Calculations on Ge3Si6C (Cm) (-1.5% axial strain in the [001] direction) with HSE yield a cell volume per atom of 19 A^3/atom.

Calculations on CsKHgTe (F-43m) with PET-OMat-S (machine-learned potential) yield a cell volume per atom of 43 A^3/atom.

With PBE0-1/3+SOC, we obtain for ordered Mg0.2Zn0.8O (I-4m2) a cell volume per atom of 12 A^3/atom.

Calculations on γ′-gallium monoselenide (-3% (0001) biaxial strain) with r²SCAN+D3(BJ) yield a cell volume per atom of 23 A^3/atom. In the lab, unstrained GaSe (P63/mmc) shows a volume of 24.24 Å³/atom (diffraction).

Calculations on ZrRhPdPt (Pmmm) with r²SCAN yield a cell volume per atom of 16 A^3/atom.

Calculations on La2RuAlO6 (R-3) with r²SCAN yield a cell volume per atom of 12 A^3/atom.

With GGA-PBEsol, we obtain for InN (F-43m) a cell volume per atom of 15 A^3/atom. When InN (P63mc) is measured, the volume is 15.39 Å³/atom (diffraction).

Calculations on IrPt (Pmma) with r²SCAN yield a cell volume per atom of 15 A^3/atom.

With PBEsol+U, we obtain for Gd3GaO (Pm-3m) (remark: not the ground state) a cell volume per atom of 21 A^3/atom.

With r²SCAN, we obtain for Cs2TiBr5I (I4mm) a cell volume per atom of 37 A^3/atom.

Calculations on Zn2AsBr (P-4m2) with PET-OMAD-S (machine-learned potential) yield a cell volume per atom of 24 A^3/atom.

Calculations on AlGaTe3 (Cc) (-2% (100) biaxial strain) with PET-OMat-S (machine-learned potential) yield a cell volume per atom of 32 A^3/atom.